Computed values

formula & space group & system & functional & mean atomic volume [Å³/atom] & lab value \\
\hline
rhombohedral LaYO$_3$ & R3c, rhombohedral & - & MACE-MPA-0 (machine-learned potential) & 16.1 & - \\
tetragonal GeSn$_2$ & I$\bar{4}$m2, tetragonal & - & r²SCAN+rVV10 & 30.5 & - \\
orthorhombic TiCuAl$_2$ & Imm2, orthorhombic & uniaxial strain ε = +4.5% along [010] & DFT-PBEsol & 15.0 & - \\
SnSi3 & P-4m2 & +1.5% uniaxial strain along [110] & GFN1-xTB (tight binding) & 24.2 & - \\
SiBr4 & P21/c & +1.5% uniaxial strain along [001] & DFT (LDA) & 30.2 & unstrained SiBr4 (P21/c): volume = 33.91 Å³/atom (147 K, diffraction) \\
monoclinic In$_4$Ga$_3$As$_3$Sb$_4$ & Cm, monoclinic & under an applied pressure of 4.5 GPa & DFT-PBEsol & 27.1 & - \\
B2 GdAg & - & - & PBEsol+U & 23.5 & volume = 24.37 Å³/atom (diffraction) \\
Hf3Si3N8 & P-6 & - & PET-MAD-S 1.6 (machine-learned potential) & 13.4 & - \\
hexagonal WS$_2$ & P6$_3$/mmc, hexagonal & biaxially strained by +1.2% in the (0001) plane & GFN1-xTB (tight binding) & 17.4 & unstrained WS2 (P63/mmc): volume = 17.68 Å³/atom (diffraction) \\
In3N2P & P3m1 & - & DFT-PBEsol & 18.3 & - \\
monoclinic LaTi$_3$Si$_4$ & Pm, monoclinic & biaxially strained by -1.2% in the (010) plane & DFT-r2SCAN & 17.5 & - \\
tetragonal La$_3$Ta$_2$N$_3$O$_4$ & I$\bar{4}$m2, tetragonal & uniaxial strain ε = -2.25% along [110] & DFT-r2SCAN & 14.0 & - \\
BaSrTi2O6 & P4mm & -0.8% biaxial strain in the (001) plane & PET-MAD-S 1.6+D3(BJ) (machine-learned potential) & 12.2 & - \\
monoclinic Ge$_5$Si$_6$ & C2/c, monoclinic & under an applied pressure of 6 GPa & MACE-MPA-0 (machine-learned potential) & 17.3 & - \\
monoclinic GeSn$_2$N$_4$ & P2$_1$/m, monoclinic & uniaxial strain ε = -1% along [001] & DFT-PBEsol & 15.1 & - \\
rhombohedral CdHgAsI & R3m, rhombohedral & biaxially strained by -3% in the (0001) plane & DFT-PBE & 35.9 & - \\